Calculated properties

With r2SCAN+rVV10, we obtain for CsTaSe3 in P63/mmc a volume of 29.8 Å³ per atom.
With r2SCAN+rVV10, we obtain for NaSr₂GdTe₄ in I4̄m2, #119 a volume of 34.0 Å³ per atom.
With DFT-r2SCAN, we obtain for LiMgRhCl₆ in P2/m, #10 a volume of 22.3 Å³ per atom.
With DFT-PBE, we obtain for SrCrO4 in I41/amd a volume of 16.0 Å³ per atom. When SrCrO4 (P21/c) is measured, the volume is 14.26 Å³/atom (diffraction).
Calculations on CrSCl in Imma with r2SCAN+rVV10 yield a volume of 19.8 Å³ per atom.
With DFT-PBE, we obtain for GdAu6Si2 in P4/mmm a volume of 18.5 Å³ per atom.
With DFT-r2SCAN, we obtain for LaNi4CuSb3 in Cmcm a volume of 17.9 Å³ per atom.
With DFT-r2SCAN, we obtain for Y₆PtAs₂ in P6̄2m, #189 a volume of 25.3 Å³ per atom.
With DFT-PBE, we obtain for MoOsSi in Pnma, #62 (nonmagnetic calculation) a volume of 14.4 Å³ per atom.
Calculations on Rb2AgFeF6 in Fm-3m with DFT-PBE yield a volume of 17.2 Å³ per atom.
Calculations on K3NaH4 in Pm-3m with DFT-r2SCAN yield a volume of 20.7 Å³ per atom.
Calculations on Nb4N5 in I4/m with DFT-r2SCAN yield a volume of 11.2 Å³ per atom. In experiments on it, the volume is 11.28 Å³/atom (diffraction).
With DFT-r2SCAN, we obtain for CaFeSi in P4/nmm a volume of 19.2 Å³ per atom.
With DFT-r2SCAN, we obtain for Co₂AlSi₂ in P3m1, #156 a volume of 12.0 Å³ per atom.
Calculations on HgBeSiS₄ in I4̄, #82 with r2SCAN+rVV10 yield a volume of 20.0 Å³ per atom.
With r2SCAN+U, we obtain for LiMn₂Ti₃O₈ in C2/m, #12 a volume of 11.1 Å³ per atom.
Calculations on BiTe2Br4 in P-1 with r2SCAN+rVV10 yield a volume of 35.1 Å³ per atom.
With DFT-PBE, we obtain for LiSr2AlSi2 in P-4m2 a volume of 23.7 Å³ per atom.
With r2SCAN+rVV10, we obtain for ordered Na₀.₅Li₀.₅GaTe₂ in I4̄, #82 a volume of 31.7 Å³ per atom.
With DFT-r2SCAN, we obtain for Hg₂MoO₅ in P1̄, #2 a volume of 16.3 Å³ per atom.
With DFT-PBE, we obtain for HfRhBi in F-43m a volume of 22.1 Å³ per atom.
With r2SCAN+rVV10, we obtain for Ga2SeS in P-3m1 a volume of 23.1 Å³ per atom.
With DFT-PBE, we obtain for K3Fe2O3(PO4) in P1 a volume of 17.3 Å³ per atom.
With DFT-r2SCAN, we obtain for Cu₄NiO₅ in C2/m, #12 a volume of 9.9 Å³ per atom.